{"formula": "YNbPd", "sg": "I4mm, #107", "xc": "PBEsol", "a [angstrom]": 3.228, "unit-cell parameter c [angstrom]": 11.51, "crystallographic density D_x [g/cm^3]": 7.977, "average nearest-neighbor distance ⟨d_NN⟩ [angstrom]": 2.837, "shortest interatomic contact [angstrom]": 2.691}
{"formula": "AlSc2N3", "sg": "Immm, #71", "xc": "PBE", "a [angstrom]": 3.085, "b-axis length [angstrom]": 4.466, "unit-cell parameter c [angstrom]": 9.237, "crystallographic density D_x [g/cm^3]": 4.147, "average nearest-neighbor distance ⟨d_NN⟩ [angstrom]": 2.141, "shortest interatomic contact [angstrom]": 2.106}
{"formula": "C15b HfNi5", "case": "Pt dopant on a Ni site (PtNi) (16-fold site), 1 in every 20 substituted", "xc": "PBEsol", "a [angstrom]": 6.604, "mean dopant–neighbour distance over the 16 closest atoms [angstrom]": 2.786, "volumetric strain based on volume per atom [%]": 1.138}
{"formula": "beta-GaSe", "xc": "PBE+D3(BJ)", "a [angstrom]": 3.771, "unit-cell parameter c [angstrom]": 15.94, "crystallographic density D_x [g/cm^3]": 5.032, "average nearest-neighbor distance ⟨d_NN⟩ [angstrom]": 2.460, "average interlayer spacing [angstrom]": 7.969, "experiment": "a = 3.75 Å (β), density 5.03 g/cm³ (hexagonal)"}
{"formula": "HfTi2GeO8", "sg": "P2/m, #10", "case": "N dopant on an O site (NO) (next to 1 Ge and 2 Ti), 1 in every 16 substituted", "xc": "PBE", "a [angstrom]": 4.652, "b-axis length [angstrom]": 3.054, "unit-cell parameter c [angstrom]": 9.337, "mean dopant–neighbour distance over the 3 closest atoms [angstrom]": 2.019, "volumetric strain based on volume per atom [%]": 0.771}
{"formula": "Sc4SnO8", "sg": "C2/m", "xc": "PBEsol", "a [angstrom]": 12.90, "b-axis length [angstrom]": 3.260, "unit-cell parameter c [angstrom]": 10.15}
{"formula": "zinc blende GaSb", "sg": "F-43m, #216", "xc": "PBE", "a [angstrom]": 6.214, "average nearest-neighbor distance ⟨d_NN⟩ [angstrom]": 2.691, "average distance between Sb and its 4 nearest neighbours [angstrom]": 2.691, "experiment": "a = 6.094 Å (cubic, 298 K)"}
{"formula": "ordered InP0.25As0.75", "sg": "Pmm2, #25", "xc": "PBE", "a [angstrom]": 4.336, "b-axis length [angstrom]": 8.685, "unit-cell parameter c [angstrom]": 6.124, "crystallographic density D_x [g/cm^3]": 5.149, "average nearest-neighbor distance ⟨d_NN⟩ [angstrom]": 2.634, "average distance between In and its 4 nearest neighbours [angstrom]": 2.656}
{"formula": "CoNi2Si6", "sg": "P-3m1, #164", "case": "Mn dopant on a Co site (MnCo), 1 in every 4 substituted", "xc": "PBE", "a [angstrom]": 3.822, "unit-cell parameter c [angstrom]": 9.366, "mean dopant–neighbour distance over the 8 closest atoms [angstrom]": 2.318, "volumetric strain based on volume per atom [%]": 0.440}
{"formula": "Cd2HgSeTe2", "sg": "P3m1, #156", "xc": "PBEsol", "a [angstrom]": 4.508, "unit-cell parameter c [angstrom]": 11.01, "crystallographic density D_x [g/cm^3]": 6.508, "average nearest-neighbor distance ⟨d_NN⟩ [angstrom]": 2.727, "shortest interatomic contact [angstrom]": 2.641}
{"formula": "ordered Sn0.25Si0.25Ge0.5", "sg": "Pmm2, #25", "xc": "PBEsol", "a [angstrom]": 4.108, "b-axis length [angstrom]": 4.133, "unit-cell parameter c [angstrom]": 5.859, "crystallographic density D_x [g/cm^3]": 4.876, "average nearest-neighbor distance ⟨d_NN⟩ [angstrom]": 2.491, "average distance between Sn and its 4 nearest neighbours [angstrom]": 2.589}
{"formula": "VFe2Al", "sg": "Fm-3m, #225", "xc": "PBEsol", "a [angstrom]": 5.639, "experiment": "a = 5.761 Å"}
{"formula": "half-Heusler ScNiSb", "case": "Co dopant on a Ni site (CoNi), 1 in every 8 substituted", "xc": "PBE", "a [angstrom]": 6.119, "mean dopant–neighbour distance over the 8 closest atoms [angstrom]": 2.626, "volumetric strain based on volume per atom [%]": -0.018}
{"formula": "Sc3Ga2AlN6", "sg": "P3m1", "xc": "PBE", "a [angstrom]": 3.358, "unit-cell parameter c [angstrom]": 15.98}
{"formula": "NiSi", "sg": "Pmmn, #59", "case": "Ge dopant on a Si site (GeSi), 1 in every 16 substituted", "xc": "r2SCAN", "a [angstrom]": 2.973, "b-axis length [angstrom]": 3.288, "unit-cell parameter c [angstrom]": 4.675, "mean dopant–neighbour distance over the 6 closest atoms [angstrom]": 2.407, "volumetric strain based on volume per atom [%]": 0.965}
{"formula": "Ge7Si", "sg": "P3m1", "case": "B substituting for Si, 1 in 4", "xc": "PBEsol", "a [angstrom]": 3.946, "unit-cell parameter c [angstrom]": 13.00, "mean dopant–neighbour distance over the 4 closest atoms [angstrom]": 2.162, "volumetric strain based on volume per atom [%]": -2.754}
{"formula": "fluorite-type CoSi2", "xc": "LDA", "a [angstrom]": 5.287, "experiment": "a = 5.37 Å (CaF2 type)"}
{"formula": "Li3Ga2", "sg": "R-3m, #166", "xc": "PBEsol", "a [angstrom]": 4.340, "unit-cell parameter c [angstrom]": 13.79, "experiment": "a = 4.367, c = 13.896 Å (diffraction)"}
{"formula": "CaCl2-type CaBr2", "sg": "Pnnm, #58", "xc": "PBEsol", "a [angstrom]": 6.506, "b-axis length [angstrom]": 6.851, "unit-cell parameter c [angstrom]": 4.301, "experiment": "a = 6.584, b = 6.871, c = 4.342 Å (diffraction, on the paper's own axes)"}
{"formula": "ordered TaW0.5Mo0.5C2", "sg": "C2, #5", "case": "P dopant on a C site (PC) (next to 2 Mo, 3 Ta and 1 W), 1 in every 12 substituted", "xc": "r2SCAN", "a [angstrom]": 5.782, "b-axis length [angstrom]": 10.43, "unit-cell parameter c [angstrom]": 2.996, "mean dopant–neighbour distance over the 6 closest atoms [angstrom]": 2.369, "volumetric strain based on volume per atom [%]": 3.325}
{"formula": "open-framework Si (Si24)", "case": "substitutional As (AsSi) (site 1 of 3), 1 in every 36 substituted", "xc": "PBE", "a [angstrom]": 3.901, "b-axis length [angstrom]": 10.70, "unit-cell parameter c [angstrom]": 12.68, "mean dopant–neighbour distance over the 4 closest atoms [angstrom]": 2.451, "volumetric strain based on volume per atom [%]": 0.299}
{"formula": "ordered Ta0.6Nb0.4C", "sg": "R-3m, #166", "xc": "PBEsol", "a [angstrom]": 3.143, "unit-cell parameter c [angstrom]": 38.50}
{"formula": "ordered Ge0.25Si0.75", "sg": "R-3m, #166", "xc": "PBE", "a [angstrom]": 3.921, "unit-cell parameter c [angstrom]": 38.38}
{"formula": "Al2SbBi", "sg": "R3m, #160", "case": "Te dopant on a Sb site (TeSb), 1 in every 7 substituted", "xc": "LDA", "a [angstrom]": 4.395, "unit-cell parameter c [angstrom]": 21.50, "mean dopant–neighbour distance over the 4 closest atoms [angstrom]": 2.754, "volumetric strain based on volume per atom [%]": 1.105}